Calculated properties

DFT (r2SCAN) gives monoclinic copper germanate (CuGeO₃) (space group P2₁/c, #14) (remark: the magnetic order is undecided) a largest atom-resolved magnetic moment of 0.67 Bohr magnetons, a magnetic polarization J of 0.00 T and an energy of the lowest non-ferromagnetic order relative to the ferromagnetic state of -2 meV per magnetic atom. DFT (r2SCAN) predicts that tetragonal potassium hypomanganate (K₃MnO₄) (space group I4̄2m, #121) has a largest atom-resolved magnetic moment of 1.47 Bohr magnetons, a magnetic polarization J of 0.00 T and an energy of the lowest non-ferromagnetic order relative to the ferromagnetic state of -1 meV per magnetic atom. DFT (r2SCAN) gives trigonal palladium metaarsenate (PdAs₂O₆) (space group P3̄1m, #162) a largest atom-resolved magnetic moment of 1.36 Bohr magnetons, a magnetic polarization J of 0.00 T and an energy of the lowest non-ferromagnetic order relative to the ferromagnetic state of -49 meV per magnetic atom. When it is measured, the ordered moment is 1.92 μB (for Pd, at 5 K, by neutron diffraction, on a powder). r2SCAN+U predicts that monoclinic FeRb₃O₃ (space group C2/m, #12) has a largest atom-resolved magnetic moment of 3.66 Bohr magnetons, a magnetic polarization J of 0.00 T and an energy of the lowest non-ferromagnetic order relative to the ferromagnetic state of -45 meV per magnetic atom.